First-principles data

Crystal	Symmetry	Case	expt.	Theory	Result
cubic NbSrO3	-	-	a = 4.02 Å (cubic perovskite)	PBE	ρ 5.668 g/cm^3; nearest-neighbor distance averaged over all atoms 2.198 Å; lattice constant a 4.060 Å; ⟨d⟩ from the Nb site to its 6 NNs 2.030 Å
TiTa3C4	Cmmm	-	-	PBEsol	ρ 12.37 g/cm^3; nearest-neighbor distance averaged over all atoms 2.198 Å; lattice constant a 6.233 Å; unit-cell parameter b 8.822 Å; c 3.120 Å; ⟨d⟩ from the Ti site to its 6 NNs 2.191 Å
BiAuCl4	Cmmm	-	-	PBE+D3(BJ)	ρ 5.269 g/cm^3; nearest-neighbor distance averaged over all atoms 2.680 Å; lattice constant a 8.797 Å; unit-cell parameter b 9.789 Å; c 4.009 Å; Cl-site bond distance averaged over the first neighbor shell 2.692 Å
ZrWTe8	P422	-	-	PBE	ρ 7.012 g/cm^3; nearest-neighbor distance averaged over all atoms 2.874 Å; lattice constant a 6.608 Å; c 7.029 Å; ⟨d⟩ from the Zr site to its 8 NNs 2.980 Å
TaSbSe5	Cmcm	-	-	PBE	ρ 3.469 g/cm^3; nearest-neighbor distance averaged over all atoms 2.546 Å; lattice constant a 8.491 Å; unit-cell parameter b 16.28 Å; c 9.663 Å; ⟨d⟩ from the Se site to its 2 NNs 2.704 Å
WMoO6	Fm-3m	+2.4% biaxial strain in the (001) plane	-	r2SCAN	ρ 5.438 g/cm^3; nearest-neighbor distance averaged over all atoms 1.898 Å; smallest first-neighbour distance of molybdenum 1.853 Å; longest Mo–neighbour distance in the first coordination sphere 1.966 Å; strain along the (001) plane normal -0.324 %
Bi2Ba2Se5	P-3m1	-	-	rev-vdW-DF2	ρ 6.278 g/cm^3; nearest-neighbor distance averaged over all atoms 3.079 Å; lattice constant a 4.400 Å; c 17.16 Å; ⟨d⟩ from the Ba site to its 6 NNs 3.236 Å
2H-NbS2	P63/mmc	-	density 4.41 g/cm³ (hexagonal), a = 3.31, c = 11.89 Å (2H)	r2SCAN+D3(BJ)	ρ 4.437 g/cm^3; nearest-neighbor distance averaged over all atoms 2.472 Å; lattice constant a 3.334 Å; c 12.21 Å; ⟨d⟩ from the S site to its 3 NNs 2.472 Å
Cs3IBr2	P-6m2	-	-	PBE	ρ 3.538 g/cm^3; nearest-neighbor distance averaged over all atoms 3.750 Å; lattice constant a 5.169 Å; c 13.90 Å; ⟨d⟩ from the I site to its 6 NNs 3.876 Å
Ge3S2Se	P-3m1	-	-	r2SCAN	ρ 4.883 g/cm^3; nearest-neighbor distance averaged over all atoms 2.723 Å; lattice constant a 3.869 Å; c 9.471 Å; ⟨d⟩ from the Ge site to its 6 NNs 2.736 Å
Al5PAs2Sb2	R3m	-	-	PBEsol	ρ 3.738 g/cm^3; nearest-neighbor distance averaged over all atoms 2.479 Å; lattice constant a 4.122 Å; c 50.66 Å; ⟨d⟩ from the Al site to its 4 NNs 2.530 Å
C15 Ni2La	Fd-3m	+1% biaxial strain in the (110) plane	-	PBE	ρ 8.413 g/cm^3; nearest-neighbor distance averaged over all atoms 2.746 Å; smallest first-neighbour distance of lanthanum 3.038 Å; longest La–neighbour distance in the first coordination sphere 3.210 Å; strain along the (110) plane normal -1.065 %